Calculated properties

According to PBEsol, MgCs2SiTeSe3 (Cm) has a formation energy of -0.93 eV per atom.

At the HSE06 level, Ba3IrO6 (C2/m) (+1.2% biaxial strain in the (010) plane) (remark: doubtful: two programs disagree under PBEsol) shows a largest local magnetic moment (spin contribution) of 1.722 μB and an E_strain of 1.912 meV per atom.

At the r²SCAN level, tetragonal Pd₂AuIn (P4/mmm) shows a C13 of 131.6 GPa, a C33 of 205.9 GPa, a C44 of 75.99 GPa, a Poisson's ratio (Voigt–Reuss–Hill average) of 0.337, a polycrystalline longitudinal elastic wave velocity vl of 4.198 km s⁻¹ and a transverse elastic wave velocity in the polycrystal of 2.082 km s⁻¹.

At the rMS-RPBEl level, hexagonal NbAu₂ (P6/mmm) ((0001)-plane biaxial strain: +2%) shows a V/N of 17.5 Å^3/atom. As measured, unstrained NbAu2 (P6/mmm) has a volume of 16.89 Å³/atom (diffraction).

According to MACE-MPA-0 (machine-learned potential), hexagonal Ni₇AuIn₄ (P6̄m2) has a minimum optical phonon frequency ω_min at the Γ point (imaginary modes negative) of -66.17 1/cm.

According to LDA, hexagonal UFe₄B (P6/mmm) (remark: doubtful) has a net magnetization of 0.33 μB per atom.

According to PBEsol, tetragonal CaPdAgSi₂ (I4̄m2) has an electronic density of states near the Fermi level (within about 0.2 eV) of 0.432 states/eV per atom, a polycrystalline shear modulus in the Voigt-Reuss-Hill approximation of 45.09 GPa, an E_VRH of 118.4 GPa, a C11 of 162.9 GPa, a C12 of 53.37 GPa and a C13 of 87.69 GPa.

At the GW (G0W0 from LDA) level, tetragonal CaC₂ (I4/mmm) shows a theoretical lowest direct bandgap of 4.242 eV.

At the PBEsol level, monoclinic Na₂ZnSnSSe₃ (Cm) shows a formation energy of -0.72 eV per atom.

According to r²SCAN, rhombohedral MgSc₂HfO₆ (R3) has a C33 of 259.7 GPa, a C44 of 86.16 GPa, a Poisson's ratio (Voigt–Reuss–Hill average) of 0.290, a polycrystalline longitudinal elastic wave velocity vl of 7.230 km s⁻¹, a transverse elastic wave velocity in the polycrystal of 3.929 km s⁻¹ and an elastic-constant Debye temperature TD of 577.1 K.

According to PET-OMAD-S (machine-learned potential), NaScS2 (P63/mmc) has a K0 of 53 GPa.

According to r²SCAN, epsilon-Ti2N (P42/mnm) (+1.2% biaxial strain in the (100) plane) has an electronic density of states near the Fermi level (within about 0.2 eV) of 0.462 states/eV per atom, an E_strain of 3.806 meV per atom and an average in-plane stress (tensile positive) of 4.164 GPa.

At the r²SCAN level, tetragonal TaNi₃AlGa (P4mm) shows a theoretical electronic band gap of 0.00 eV.

At the r²SCAN level, monoclinic MgZn₂Cl₆ (C2/m) ((001)-plane biaxial strain: -0.75%) (remark: doubtful) shows a reciprocal of the direction-averaged inverse hole effective mass of 1.153 m_e.

According to PBEsol+DMFT, monoclinic Co₃Au₃Ag₂ (Pm) (constrained to the Co₃Au₃In₂ lattice) has a maximum long-time d-shell magnetic moment in the paramagnetic phase of 1.828 μB and a maximum short-time (τ = 0) d-shell moment of 1.941 μB.

At the PBEsol level, layered perovskite Sr₂Nb₂O₇ (Cmc2₁) (uniaxial strain ∥ [100]: -3%) shows a V/N of 13.6 Å^3/atom. Experiment gives unstrained Sr2Nb2O7 (Cmc21) a volume of 13.58 Å³/atom (diffraction).

At the LDA level, orthorhombic Na₂SnI₄ (Cmmm) (remark: without LO-TO splitting) shows a top zone-centre optical mode of 179 1/cm.

According to PET-OMat-S (machine-learned potential), tetragonal Mo₂B (I4/mcm) has a V/N of 12.2 Å^3/atom. As measured, it has a volume of 12.15 Å³/atom (diffraction).

According to r²SCAN, LaNi4In (Cmmm) has a V/N of 15.8 Å^3/atom.

According to PET-MAD-S 1.6 (machine-learned potential), monoclinic SrYF₅ (C2/c) has a K0 of 82 GPa.

According to PBEsol, trigonal SrSiTaVO₈ (P3) has a CBM effective mass of 3.99 m_e.

At the PBEsol level, tetragonal ordered MgTiIrIn₀.₅Al₀.₅ (P4̄m2) ((001)-plane biaxial strain: +1%) shows a theoretical lowest direct bandgap of 0.996 eV.

According to rVV10, monoclinic ordered MgTe₀.₃₇₅Se₀.₆₂₅ (Cm) (remark: without LO-TO splitting) has a top zone-centre optical mode of 315 1/cm.

At the HSE06 level, hexagonal NbMnAl (P6₃/mmc) (ferromagnetic (0001) sheets with alternating magnetization) shows a V/N of 16.5 Å^3/atom.